Computed values

Formula  Symmetry  System  Functional  Remark  Result  measured
Sn2Ge2Se3Te  Pm  Sb substituting for Te (3-fold site), 1 in 4  HSE  -  calculated widest gap near the Fermi level 0.760 eV; calculated gap between filled and empty levels 0.000 eV  -
F6 Fe1 Li1 Ra1  P312  neutral Vac$_\text{F}$ center, 27-atom cell  DSH  doubtful  calculated widest gap near the Fermi level 5.238 eV  -
M'-type yttrium tantalate  -  Ir$_\text{Ta}$ center, 1 in 4  TM  -  calculated widest gap near the Fermi level 1.742 eV; calculated gap between filled and empty levels 0.104 eV  YTaO4 (P2/c): optical gap = 5.1 eV (at an unstated temperature, from absorption and luminescence, on a powder)
Cs2 K2 Sb2 Zn1  R-3m  neutral Vac$_\text{Zn}$ center, 28-atom cell  r2SCAN+D4  -  calculated widest gap near the Fermi level 0.903 eV; calculated gap between filled and empty levels 0.903 eV  -
NaAuO2  Cmcm  -  DSH  -  calculated widest gap near the Fermi level 4.410 eV; calculated gap between filled and empty levels 4.410 eV  -
epsilon-indium monoselenide  -  Mo$_\text{Se}$ center (site 1 of 2), 1 in 16  DD-RSH-CAM  doubtful: the moment doesn't fit the electron count, so bands are partly filled on this k-mesh  calculated widest gap near the Fermi level 0.203 eV; calculated gap between filled and empty levels 0.000 eV; net spin moment of the cell 0.500 μB; largest spin moment on one atom 0.176 μB  undoped InSe (P-6m2): band gap = 1.31 eV (4 K, near-band-edge photoluminescence peak)
beta-NaFeO2-type magnesium silicon nitride  -  Se$_\text{N}$ center (site 1 of 2), 1 in 16  DD-r2SCANH  -  calculated widest gap near the Fermi level 3.168 eV; calculated gap between filled and empty levels 2.580 eV; net spin moment of the cell 1 μB; largest spin moment on one atom 0.156 μB  undoped MgSiN2 (wurtzite-type superstructure, orthorhombic, Pna21): band gap = 5.6 eV (powder, X-ray absorption and emission spectroscopy)
Ag$_3$AsS$_4$ (silver thioarsenate)  Pmn2$_1$  -  GW (G0W0@HSE06)  doubtful  calculated widest gap near the Fermi level 1.413 eV  -
wurtzite cadmium sulphide  -  -  r2SCAN0  -  calculated widest gap near the Fermi level 3.145 eV; calculated gap between filled and empty levels 3.145 eV  band gap = 2.4 eV (greenockite)
CuC$_2$N$_3$ (copper(I) dicyanamide)  Cmcm  -  DD-r2SCANH  -  calculated widest gap near the Fermi level 4.228 eV; calculated gap between filled and empty levels 4.228 eV  -
Ag1 Cu2 P1 S4  Pmn2$_1$  Hg$_\text{Ag}$ center, 1 in 4  HSE  doubtful  calculated widest gap near the Fermi level 1.054 eV  -
Ga1 In5 Se6  P3m1  -  HSE06+D3(BJ)  -  calculated widest gap near the Fermi level 1.089 eV; calculated gap between filled and empty levels 1.089 eV  -
C3 Sc4  I-43d  Fe$_\text{Sc}$ center, 1 in 16  HSE  doubtful: the moment doesn't fit the electron count, so bands are partly filled on this k-mesh  calculated widest gap near the Fermi level 0.419 eV; calculated gap between filled and empty levels 0.000 eV; net spin moment of the cell 3.25 μB; largest spin moment on one atom 2.795 μB  -
Pb7 S1 Te6  P-1  neutral Vac$_\text{Pb}$ center (site 2 of 4), 28-atom cell  rev-vdW-DF2  -  calculated widest gap near the Fermi level 0.763 eV; calculated gap between filled and empty levels 0.000 eV  -
Ca$_2$GeO$_4$ (calcium orthogermanate)  Fddd  In$_\text{Ge}$ center, 1 in 4  HSE  -  calculated widest gap near the Fermi level 3.920 eV; calculated gap between filled and empty levels 0.797 eV; net spin moment of the cell 1 μB; largest spin moment on one atom 0.206 μB  -
Ga7AlAs7Sb  R3m  neutral Al interstitial, 48-atom cell  rMS-RPBEl  -  calculated widest gap near the Fermi level 0.247 eV; calculated gap between filled and empty levels 0.000 eV  -
Ti5Pt5Ge3Si2  R3m  Hf substituting for Ti (site 5 of 5), 20% Hf  optB86b-vdW  -  calculated widest gap near the Fermi level 0.969 eV; calculated gap between filled and empty levels 0.969 eV  -
rock-salt SrO  Fm-3m  In substituting for Sr, 1 in 16  HSE  -  calculated widest gap near the Fermi level 2.131 eV; calculated gap between filled and empty levels 0.572 eV  undoped SrO (Fm-3m): band gap = 5.7 eV
Gd4Nb4PO15  P1  -  HSE  doubtful  calculated widest gap near the Fermi level 1.448 eV  -
Ge1 S4 Se6 Sn4  P3m1  neutral Se$_\text{Sn}$ center (site 2 of 4), 45-atom cell  BLYP+D3(BJ)  -  calculated widest gap near the Fermi level 0.294 eV; calculated gap between filled and empty levels 0.294 eV  -
Al1 Ga2 P1 Sb2  Cm  Te$_\text{Sb}$ center, 1 in 10  HLE16  -  calculated widest gap near the Fermi level 0.740 eV; calculated gap between filled and empty levels 0.000 eV  -
Br1 Cu1 H6 N2  C2/c  -  optPBE-vdW  -  calculated widest gap near the Fermi level 2.223 eV; calculated gap between filled and empty levels 2.223 eV  -
Se4 Sn1 Zn2  I-42m  neutral Vac$_\text{Sn}$ center, 35-atom cell  HSE  -  calculated widest gap near the Fermi level 2.244 eV; calculated gap between filled and empty levels 2.244 eV  -
Ge1 Si10 Sn3  R3m  -  HSE  -  calculated widest gap near the Fermi level 0.583 eV; calculated gap between filled and empty levels 0.583 eV  -